{"formula": "K2Mg(CO3)2", "sg": "R-3m", "xc": "HSEsol, Reuss's bound, as under hydrostatic pressure", "incompressibility [GPa]": 53, "measured": "bulk modulus 57 GPa (single crystal, synchrotron single-crystal XRD in a diamond-anvil cell)"}
{"formula": "NH4Cl", "sg": "P-43m", "xc": "GGA-PBEsol", "cell volume per atom [Å3/atom]": 9.0}